How well do first-principles methods describe C7H5Cl6OSb (P21/m)?

Volume
- calculated, r2SCAN+rVV10: 16.12 Å³/atom
- experiment: 16.57 Å³/atom (123 K, diffraction)